Calculated properties

LDA run on GeBiSbTe4 (space group R3m), 2D sheet, 1-layer finished: cleavage energy Ecl = 0.28 J/m²
r²SCAN run on Ni2LuGe2 (space group I4/mmm) finished: average volume per atom = 15.4 Å3/atom
PET-OMat-S (machine-learned potential) run on Zn3Cd3Se3TeS2 (space group Cm) finished: formation energy per atom = -0.62 eV atom⁻¹
PBE0@PBE run on CdZnSSe (space group P3m1), (11-20) surface, 6.2 Å film finished: theoretical band gap = 3.68 eV [experimental value: Cd0.5Zn0.5S0.5Se0.5 (wurtzite, P63mc): band gap 2.45 eV (film, 300 K, optical transmission)]